DFT results

Compound	Space group	Case	expt.	Theory	Remark	Result
Cs2MoF5	P4/mmm	-	-	r2SCAN	-	largest spin moment on one atom 2.535 μB
(101)-oriented SrCoZnP surface	P4/nmm	thickness t = 10.6 Å	-	r2SCAN	-	density of states within about 0.2 eV of the Fermi level 0.472 states/eV per atom; largest spin moment on one atom 0.000 μB
Sc3Ga	Pm-3m	neutral carbon at an interstitial site, 32-atom cell, Sc-rich growth conditions	-	r2SCAN	-	formation energy -2.6 eV
ScZrZn2	P4/mmm	-	-	HSE06	doubtful: it includes the strain energy of another functional's geometry	formation energy -0.3 eV/atom
W2Ti3V3Si8	Pmm2	molybdenum dopant on a tungsten site (next to 6 Si, 2 Ti and 4 W), 1 of 4 replaced	-	r2SCAN	-	substitution energy -0.4 eV
TaPt2S2Se4	Cm	two-dimensional structure, number of layers: 1	-	HSE06+D3(BJ)	doubtful	work function 4.8 eV
ε-silver vanadium oxide	-	-	a = 15.48, b = 3.582, c = 9.537 Å (on the paper's own axes)	HSE06	-	lattice constant a 15.61 Å; lattice constant b 3.518 Å; lattice constant c 9.586 Å; β of the conventional cell 127.5 °
Sc4Ge2O	I4/mmm	(100) surface, 6.2 Å film	-	r2SCAN	-	surface energy 1.3 J/m2
(110)-oriented InNiBi surface	F-43m	thickness t = 4.5 Å	-	LDA	-	surface energy 0.9 J/m2
Rb2SnTe5	Fmmm	antimony dopant on a tellurium site (6-fold site), 1 of 20 replaced	-	HSE06	-	calculated widest gap near the Fermi level 0.769 eV; calculated gap between filled and empty levels 0.769 eV; net spin moment of the cell 1 μB; largest spin moment on one atom 0.349 μB
SrSnF6	R-3	aluminum dopant on a tin site, 1 of 4 replaced	-	HSE06	-	calculated widest gap near the Fermi level 6.447 eV; calculated gap between filled and empty levels 1.044 eV; net spin moment of the cell 1 μB; largest spin moment on one atom 0.160 μB
HfZrCoSi2	C2/m	neutral cobalt antisite on the hafnium site, 30-atom supercell	-	r2SCAN	-	mean outward shift of the defect site's first shell of neighbours -0.042 Å; largest shift of a host atom 0.136 Å
Sc5PtNi4	P4/mmm	-	-	r2SCAN	-	volume 16 Å³/atom
wurtzite-derived Zn3MoN4	-	indium dopant on a zinc site (site 2 of 2), 1 of 12 replaced	-	r2SCAN	-	lattice constant a 6.538 Å; lattice constant b 5.670 Å; lattice constant c 5.333 Å; mean distance from the doped site to its 4 nearest neighbours 2.141 Å; change in volume per atom 2.144 %
LaMn2GeSi	I4mm	-	-	r2SCAN	doubtful	elastic constant C44 74.39 GPa; Poisson's ratio (Hill average) 0.165; longitudinal speed of sound in a polycrystal 5.025 km/s; transverse speed of sound in a polycrystal 3.183 km/s; elastic Debye temperature 387.5 K
Ni7PdPt8	C2/m	widely separated impurity pair	-	r2SCAN	-	shortest distance between the two Pd atoms 4.557 Å
Zr5AlSb3	P63/mcm	-	-	PBEsol	-	density of states within about 0.4 eV of the Fermi level 0.480 states/eV per atom
Pd3Se2	Cmcm	S substituting for Se (8-fold site), 1 in 12	-	HISS	-	density of states within about 0.4 eV of the Fermi level 0.429 states/eV per atom
B-tantalum pentoxide	-	indium dopant on a tantalum site, 1 of 8 replaced	-	HSE06	-	lattice constant a 12.85 Å; lattice constant b 4.937 Å; lattice constant c 5.603 Å; mean distance from the doped site to its 6 nearest neighbours 2.123 Å; change in volume per atom 2.930 %
tetradymite-type Sb2SeTe2	-	phosphorus dopant on an antimony site, 1 of 14 replaced	-	r2SCAN+rVV10	-	lattice constant a 4.185 Å; lattice constant c 30.60 Å; mean distance from the doped site to its 6 nearest neighbours 2.930 Å; change in volume per atom -0.749 %
(100)-oriented Cd2HgSSe2 surface	I-4m2	thickness t = 6.4 Å	-	HSE06	-	calculated smallest direct gap 1.966 eV
delta-tungsten mononitride	P-6m2	fluorine dopant on a nitrogen site, 5.56% F doping	-	r2SCAN	-	lattice constant a 2.870 Å; lattice constant c 2.927 Å; change in volume per atom 2.544 %
(11-20)-oriented InTeS2 surface	R-3m	thickness t = 3.8 Å	-	r2SCAN+D3(BJ)-ATM	doubtful: the k-points may have missed a band edge, or a crossing of bands	density of states within about 0.2 eV of the Fermi level 0.105 states/eV per atom
ordered PbS0.75Se0.25	Cmmm	neutral selenium antisite on the lead site (site 3 of 4), 32-atom supercell	-	DSH	-	calculated widest gap near the Fermi level 0.770 eV; calculated gap between filled and empty levels 0.770 eV
(10-10)-oriented Ti3Ru2Sn3 surface	P-62m	thickness t = 12.6 Å	-	AM05	-	density of states within about 0.2 eV of the Fermi level 0.664 states/eV per atom
Nb5W	Cmmm	-	-	HISS	-	density of states within about 0.4 eV of the Fermi level 1.007 states/eV per atom
NaZnSO4F	C2/c	Cl substituting for O (site 2 of 2), 1 in 16	-	PBEsol	-	substitution energy 3.0 eV
Mg3Pd12Al	P4/mmm	neutral magnesium monovacancy (site 1 of 2), 32-atom supercell	-	mBEEF	-	density of states within about 0.4 eV of the Fermi level 0.821 states/eV per atom
SnPtS4	P-3m1	neutral tin interstitial, 36 atoms per supercell, pure elements as reference	-	LDA	doubtful: it includes the strain energy of another functional's geometry	formation energy 0.0 eV
(100)-oriented Li2BaAs2 surface	I4/mmm	thickness t = 11.2 Å	-	PBEsol	-	ionization energy 2.7 eV
2H epsilon-gallium selenide	-	magnesium dopant on a gallium site (site 1 of 2), 1 of 16 replaced	-	CAM-B3LYP	doubtful	net spin moment of the cell 0.500 μB; largest spin moment on one atom 0.110 μB
A15 trimolybdenum silicide	-	tantalum dopant on a molybdenum site, 1 of 24 replaced	-	vdW-DF2	doubtful: it includes the strain energy of another functional's geometry	substitution energy -0.2 eV